Computed values

1. ZnMnTe2 (Pmmm): DFT-PBEsol volume 22.4 Å^3/atom
2. trigonal Na3LiS4 (P3m1), -2% biaxial strain in the (0001) plane: PET-OMat-S (machine-learned potential) volume 20.5 Å^3/atom
3. rhombohedral TiNbCN (R3m): DFT-PBEsol volume 10.2 Å^3/atom
4. wurtzite AlAs (P63mc): PBE+D3 volume 23.2 Å^3/atom; vs experiment: AlAs (F-43m): volume 22.67 Å³/atom (diffraction)
5. thortveitite-type Mg2As2O7 (C2/m): MACE-MPA-0+D3(BJ) (machine-learned potential) volume 12.1 Å^3/atom; vs experiment: volume 11.77 Å³/atom (diffraction)
6. wurtzite zinc sulfide (P6_3mc), started as wurtzite: DFT-PBE volume 20.2 Å^3/atom; vs experiment: volume 19.81 Å³/atom (diffraction)
7. MnFeNi2 (Cmmm), +1.2% biaxial strain in the (100) plane: MEAM (force field) volume 11.8 Å^3/atom
8. rhombohedral Cr2Sb3Nb3O14 (R-3m): PBE+U volume 12.0 Å^3/atom
9. hexagonal HfMoN2 (P-6m2): MACE-MPA-0 (machine-learned potential) (remark: doubtful: it relaxed to a cell whose proportions differ from the given one's by over 8%) volume 10.9 Å^3/atom
10. wurtzite zinc telluride (P6_3mc): SevenNet-0 (machine-learned potential) volume 29.6 Å^3/atom; vs experiment: volume 27.59 Å³/atom (diffraction)
11. hexagonal lanthanum arsenide (LaAs) (P6_3/mmc), started as NiAs type: RPBE volume 31.5 Å^3/atom; vs experiment: LaAs (Fm-3m): volume 28.72 Å³/atom (diffraction)
12. monoclinic Ca12GdAl14 (C2/m): PBE+U volume 25.7 Å^3/atom
13. MgCdZn2O4 (Cm), +1% biaxial strain in the (001) plane: MACE-MPA-0 (machine-learned potential) volume 13.5 Å^3/atom
14. Rh3O4 (Fd-3m): DFT-PBE volume 11.8 Å^3/atom
15. 3R-molybdenum disulfide (R3m): GFN1-xTB (tight binding) (remark: doubtful: it relaxed to a cell whose proportions differ from the given one's by over 8%) volume 17.8 Å^3/atom; vs experiment: volume 17.61 Å³/atom (diffraction)
16. YCrO3 (Pnma), -0.5% biaxial strain in the (001) plane: DFT-PBE (remark: not the ground state) volume 11.1 Å^3/atom
17. TmNiSb (F-43m): DFT-PBEsol volume 20.4 Å^3/atom; vs experiment: volume 20.26 Å³/atom (diffraction)
18. monoclinic KCoZr2F11 (C2/m): PBE+U volume 15.8 Å^3/atom
19. Ag3Au3GaSb (R3m): MACE-MPA-0 (machine-learned potential) volume 19.0 Å^3/atom
20. orthorhombic YVCoAu (Amm2): SevenNet-0 (machine-learned potential) volume 19.1 Å^3/atom
21. rock-salt potassium chloride, at 1 GPa: DFT (r2SCAN) volume 29.7 Å^3/atom; vs experiment: KCl (Fm-3m) at ambient pressure: volume 31.08 Å³/atom (298 K, diffraction)
22. monoclinic Sc4SiO8 (C2/m), at 1.5 GPa: CHGNet 0.3.0 (machine-learned potential) volume 11.6 Å^3/atom
23. monoclinic SnSiO4 (P2_1): MACE-MPA-0+D3(BJ) (machine-learned potential) volume 17.8 Å^3/atom
24. orthorhombic Mg2CrWO8 (Amm2): PET-OMat-S (machine-learned potential) volume 13.4 Å^3/atom
25. monoclinic Cd3ZnS4 (Pm): DFT-PBEsol volume 23.3 Å^3/atom
26. rock-salt aluminum nitride: PET-MAD-S 1.6 (machine-learned potential) volume 8.2 Å^3/atom; vs experiment: AlN (P63mc): volume 10.43 Å³/atom (diffraction)
27. cubic LaFeO3 (Pm-3m), at 2.5 GPa: DFT (r2SCAN) (remark: doubtful) volume 11.6 Å^3/atom; vs experiment: LaFeO3 (Pnma) at ambient pressure: volume 12.11 Å³/atom (diffraction)
28. monoclinic InCuO (C2/c), at 5 GPa: DFT-PBEsol volume 16.0 Å^3/atom
29. rhombohedral Mg3Zn4O7 (R3m), R3m order with 29% unlike pairs: DFT-PBE volume 12.3 Å^3/atom
30. tetragonal CaHfNi2C2 (P-4m2), -2% biaxial strain in the (001) plane: DFT-PBE volume 14.2 Å^3/atom
31. trigonal BaMg2Bi2 (P-3m1): DFT-PBEsol volume 33.3 Å^3/atom; vs experiment: volume 33.63 Å³/atom (diffraction)
32. BaSrHf2O6 (P4/mmm), +3% biaxial strain in the (110) plane: PET-OMAD-S (machine-learned potential) volume 14.6 Å^3/atom